Calculations on orthorhombic Ag3CuAl8 (C222) with MACE-MPA-0 (machine-learned potential) (remark: without LO-TO splitting) yield a highest optical phonon frequency at Γ of 277 1/cm.
With CHGNet 0.3.0 (machine-learned potential), we obtain for cubic CoPt (Pm-3m) (under 6 GPa) a mean atomic volume of 13.1 Å³/atom. When CoPt (P4/mmm) at ambient pressure is measured, the volume is 13.34 Å³/atom (diffraction).
With DFT-LDA, we obtain for cubic Ge7C (P-43m) (at the lattice parameters of Si7C) an electronic DOS in a window of about ±0.2 eV centered on the Fermi energy of 0.066 states/eV per atom.
With revPBE, we obtain for trigonal Cu2InGaO4 (P-3m1) (remark: doubtful: the gap is so narrow that the bands may be inverted) a direction-averaged hole mass mh (harmonic mean) of 2.933 m_e.
With DFT (PBE), we obtain for Ga6P5As (Pmm2) (+0.8% biaxial strain in the (100) plane) an elastic strain energy of 1.196 meV per atom and an average in-plane normal stress (+ tensile, − compressive) of 1.274 GPa.
Calculations on orthorhombic W2S3Se (Imm2) with r2SCAN+D3(BJ) yield a mean atomic volume of 18.6 Å³/atom.
With PET-OMat-S (machine-learned potential), we obtain for orthorhombic YScGaN3 (Imm2) (remark: without LO-TO splitting) a highest optical phonon frequency at Γ of 568 1/cm.
With DFT (PBE), we obtain for hexagonal NaNbS2 (P63/mmc) (ε_biax = +3% in the (10-10) plane) a calculated minimum direct band gap of 1.147 eV.
With r2SCAN meta-GGA, we obtain for monoclinic Sn5HfCr4O15 (Cm) a net spin moment of 0.40 μB per atom.
With DFT (PBE), we obtain for stannite-type Cu2MnSnSe4 an electronic DOS in a window of about ±0.2 eV centered on the Fermi energy of 0.190 states/eV per atom, an electron spin polarization in an energy window around EF of 9.06 % and a largest local magnetic moment (spin contribution) of 4.573 Bohr magnetons.
With r2SCAN meta-GGA, we obtain for a 2D slab of SnO (uniaxial strain of -3% parallel to the shortest primitive vector) an average distance from each atom to its closest neighbor of 2.209 Å, a separation of the outermost nuclei along the surface normal of 2.352 Å, a distance from oxygen to the closest atom in its first coordination shell of 2.209 Å, a first-shell O bond distance (max.) of 2.243 Å and an in-plane lateral strain of 2.960 %.
Calculations on monoclinic LuSbAs (C2) with DFT (PBEsol) yield a heat of formation of -0.78 eV/atom.